GaP in P63mc (on the lattice of GaAs) was studied in HSE06, where its calculated minimum direct band gap equals 1.221 eV. Experiment gives GaP (P63mc) a band gap of 2.19 eV (nanostructure, film, 10 K, photoluminescence excitation).
Within HSE06@PBE, InGa3P3As in Cm, no. 8 is found to have a calculated minimum direct band gap of 1.787 eV.
Within LDA, InGaAlAs3 in Imm2, no. 44 is found to have a calculated minimum direct band gap of 0.340 eV.
Within GGA-PBEsol, Al7P3Sb4 in R3m, no. 160 is found to have a calculated minimum direct band gap of 0.353 eV.
Within LDA, NiSi3P4 in I-42m, no. 121 is found to have a calculated minimum direct band gap of 0.471 eV.
HfSiC2 in P3m1, no. 156 was studied in GLLB-SC, where its calculated minimum direct band gap equals 1.663 eV.
Within HSE06@PBE, CaTe in P63/mmc, no. 194 is found to have a calculated minimum direct band gap of 3.143 eV.
Cs2SnI6 double perovskite (-0.75% axial strain in the [111] direction) was studied in GGA-PBE, where its calculated minimum direct band gap equals 0.252 eV.
Within GGA-PBE, CeCuGeH in P-3m1, no. 164 is found to have a calculated minimum direct band gap of 0.191 eV.
Within PBE+D3(BJ), Hf2ZrTiS8 in P2/m (-1% biaxial strain in the (001) plane) is found to have a calculated minimum direct band gap of 0.317 eV.
Within revPBE, Pb2ZrTiO6 in Pmm2 (+1.5% biaxial strain in the (010) plane) is found to have a calculated minimum direct band gap of 2.403 eV.
YGe2SbTe5 in P3m1, no. 156 was studied in optB88-vdW, where its calculated minimum direct band gap equals 0.514 eV.